## AsLaNZn (11-20) surface (R3m), 4.0 Å film
r²SCAN results
avg. NN distance r<sub>NN</sub>: 2.084 angstrom
geometric slab thickness excluding atomic radii: 2.491 angstrom
smallest interatomic separation: 1.885 angstrom

## NaTl2CrCl6 (P-3m1)
HISS results
net spin moment: 0.3 μB per atom

## LaO<sub>8</sub>RbW<sub>2</sub> (C2/m), P<sub>O</sub> (site 4 of 5), 1 in 16
GGA-PBEsol results
remark: doubtful: differences from other cells or methods may come from unequal k-meshes, smearings or other settings
largest on-site spin moment: 0.343 μB

## AgAl7 (P4/mmm), neutral Ag vacancy, 32-atom cell
r2SCAN+D3(BJ)+SOC results
remark: doubtful
electronic DOS in a window of about ±0.4 eV centered on the Fermi energy: 0.348 states/eV per atom

## V<sub>3</sub>W (P4/mmm), neutral Vac<sub>W</sub>, 32-atom cell, W-rich
r²SCAN results
formation enthalpy: 3.5 eV

## Ni3Cu2Al (P-3)
r²SCAN results
electronic DOS in a window of about ±0.4 eV centered on the Fermi energy: 0.812 states/eV per atom

## CaAuGa (C2/m), (100) surface, 7.7 Å film
r2SCAN+SOC results
remark: doubtful: it includes the strain energy of another functional's geometry
surface formation energy: 1.1 J/m2

## C<sub>7</sub>Cr<sub>3</sub>Ta<sub>4</sub> (R3)
HSE results
electronic DOS in a window of about ±0.4 eV centered on the Fermi energy: 0.114 states/eV per atom
spin polarization near E<sub>F</sub>: -52.97 %
largest on-site spin moment: 2.562 μB

## Co<sub>3</sub>Fe<sub>2</sub>Mn (P4/mmm)
GGA-PBEsol results
K<sub>0</sub>: 213 GPa

## Ir<sub>2</sub>RuY<sub>4</sub> (R-3m)
r²SCAN results
mean atomic volume: 22 Å^3/atom

## ordered Si<sub>0.5</sub>Ge<sub>0.25</sub>Sn<sub>0.25</sub> (R-3m), Sb<sub>Si</sub> (next to 3 Ge and 1 Sn), 1 in 16
HISS results
electronic DOS in a window of about ±0.4 eV centered on the Fermi energy: 0.145 states/eV per atom

## CdS (R3m)
LDA results
calculated minimum direct band gap: 0.874 eV
measured: CdS (P63mc): band gap = 2.42 eV

## AlAs<sub>2</sub>InORb<sub>2</sub> (P1)
HSE results
a-axis lattice constant: 12.42 angstrom
lattice constant b: 4.170 angstrom
c lattice constant: 8.207 angstrom
ρ: 4.333 g/cc
avg. NN distance r<sub>NN</sub>: 2.445 angstrom
nearest-neighbor distance averaged over Al atoms: 1.738 angstrom

## S<sub>3</sub>SnTeW (Imm2)
PET-OMAD-S (machine-learned potential) results
ΔH<sub>f</sub>: -0.4 eV per atom

## Co<sub>5</sub>Ir (10-10) surface (P-62m), 15.1 Å film
HSE results
remark: doubtful: it includes the strain energy of another functional's geometry
surface formation energy: 0.7 J/m2

## CdHg<sub>3</sub>S<sub>6</sub>Zn<sub>2</sub> (P3m1), Au<sub>Zn</sub> (site 2 of 2), 1 in 6
HSE results
remark: doubtful: it includes the strain energy of another functional's geometry
energy of substitution: 2.9 eV

## B<sub>2</sub>CoFe (P2<sub>1</sub>/c)
r²SCAN results
electronic DOS in a window of about ±0.4 eV centered on the Fermi energy: 0.507 states/eV per atom
spin polarization near E<sub>F</sub>: -47.65 %
largest on-site spin moment: 1.395 μB

## HfS<sub>2</sub>Se<sub>4</sub>Sn<sub>2</sub> (C2/m), 2D sheet, 1 layer
rev-vdW-DF2 results
ionization potential (IP): 6.0 eV

## CoNi4Al5 (C2/m)
HSEsol results
electronic DOS in a window of about ±0.2 eV centered on the Fermi energy: 0.318 states/eV per atom

## S<sub>4</sub>Se<sub>2</sub>Sn<sub>3</sub> (P-1)
r2SCAN+D3(BJ) results
remark: doubtful
CBM effective mass: 0.40 m_e

## HfSeTe<sub>3</sub>Zr (Cm)
r2SCAN+D3(BJ) results
mean atomic volume: 30 Å^3/atom

## Mg<sub>9</sub>SrY<sub>2</sub> (R-3m), neutral V<sub>Sr</sub>, 48-atom cell
r2SCAN+SOC results
electronic DOS in a window of about ±0.4 eV centered on the Fermi energy: 0.773 states/eV per atom

## Y2Pt8P (Cm), neutral N interstitial, 33-atom cell
r²SCAN results
electronic DOS in a window of about ±0.4 eV centered on the Fermi energy: 0.413 states/eV per atom

## F<sub>3</sub>Na (11-20) surface (R-3m), 7.4 Å film
HSE results
calculated minimum direct band gap: 4.370 eV

## stannite Ag<sub>2</sub>CdGeSe<sub>4</sub>, Au<sub>Ag</sub>, 1 in 10
HSE results
calculated largest gap near E<sub>F</sub>: 0.863 eV
calculated energy separation between the highest filled and lowest empty states: 0.863 eV

## BiLa<sub>6</sub>Sb<sub>3</sub>Te<sub>2</sub> (P-1), Y<sub>La</sub> (next to 1 Bi, 3 Sb and 2 Te), 1 in 18
GGA-PBEsol results
electronic DOS in a window of about ±0.4 eV centered on the Fermi energy: 0.384 states/eV per atom

## ordered CdS<sub>0.75</sub>Te<sub>0.25</sub> (010) surface (Cm), 8.5 Å film
HISS+SOC results
electron affinity (EA): 3.7 eV

## Ca<sub>4</sub>CdCu<sub>3</sub>O<sub>8</sub> (I4/mmm)
MACE-MPA-0 (machine-learned potential) results
ΔH<sub>f</sub>: -1.9 eV per atom

## MnTi<sub>2</sub>Zr (110) surface (P4/mmm), 6.4 Å film
LDA results
remark: doubtful: it includes the strain energy of another functional's geometry
surface formation energy: 2.2 J/m2

## CoGaZr<sub>4</sub> (101) surface (P4/mcc), 8.3 Å film
r²SCAN results
electronic DOS in a window of about ±0.2 eV centered on the Fermi energy: 1.159 states/eV per atom

## Rh<sub>3</sub>TiZr<sub>2</sub> (Immm), neutral Rh<sub>i</sub>, 36-atom cell
r2SCAN+rVV10 results
electronic DOS in a window of about ±0.4 eV centered on the Fermi energy: 0.555 states/eV per atom

## La<sub>2</sub>Pt<sub>4</sub>Si<sub>3</sub>Sn (P-4m2)
rVV10 results
electronic DOS in a window of about ±0.4 eV centered on the Fermi energy: 0.524 states/eV per atom